DFT results

Compound & Symmetry & Method & Remark & Top optical phonon [cm-1] & measured \\
\hline
HfGeO$_4$ & I4$_1$/a, No. 88 & HSE06 & without LO-TO splitting & 811 & - \\
zircon-type NdCrO$_4$ & - & r2SCAN+U & without LO-TO splitting & 884 & - \\
ZrMo$_2$O$_8$ & C2/m, No. 12 & r2SCAN+rVV10 & without LO-TO splitting & 992 & - \\
BiAuO$_2$ & C2/c, No. 15 & r²SCAN & without LO-TO splitting & 622 & - \\
TaBO4 & I41/amd & HSE06 & without LO-TO splitting & 1014 & - \\
α-quartz-type GaAsO4 & P3121 & r²SCAN & without LO-TO splitting & 958 & - \\
Sr$_2$Cu$_2$ZrS$_5$ & C2/m, No. 12 & r²SCAN & without LO-TO splitting & 336 & - \\
tetragonal PrVO$_4$ & I4$_1$/amd, No. 141 & r²SCAN & without LO-TO splitting & 894 & highest zone-centre phonon 869 cm⁻¹ (Raman) \\
BaTi$_4$O$_9$ & Pmmn, No. 59 & r²SCAN & without LO-TO splitting & 884 & highest zone-centre phonon 847 cm⁻¹ (polycrystal, 295 K, Raman) \\
Al$_2$Te$_4$O$_{11}$ & P2$_1$/c, No. 14 & HSE06 & without LO-TO splitting & 866 & - \\
spinel ZnGa$_2$O$_4$ & Fd-3m, No. 227 & r²SCAN & without LO-TO splitting & 709 & highest zone-centre phonon 706 cm⁻¹ (powder, Raman) \\
triclinic ZnMoO$_4$ & - & r²SCAN & without LO-TO splitting & 996 & ZnMoO4 (P2/c): highest zone-centre phonon 878 cm⁻¹ (powder, FT-Raman) \\
schafarzikite-type ZnSb$_2$O$_4$ & - & r²SCAN & without LO-TO splitting & 740 & highest zone-centre phonon 676 cm⁻¹ (micro-Raman) \\
Sr$_3$Ga$_3$Ge$_2$NbO$_{14}$ & P321, No. 150 & r²SCAN & without LO-TO splitting & 829 & - \\
Zn$_3$O(SO$_4$)$_2$ & Cmcm, No. 63 & HSE06 & without LO-TO splitting & 1237 & - \\
SrCuF4 & I4/mcm & HSE06 & without LO-TO splitting & 492 & - \\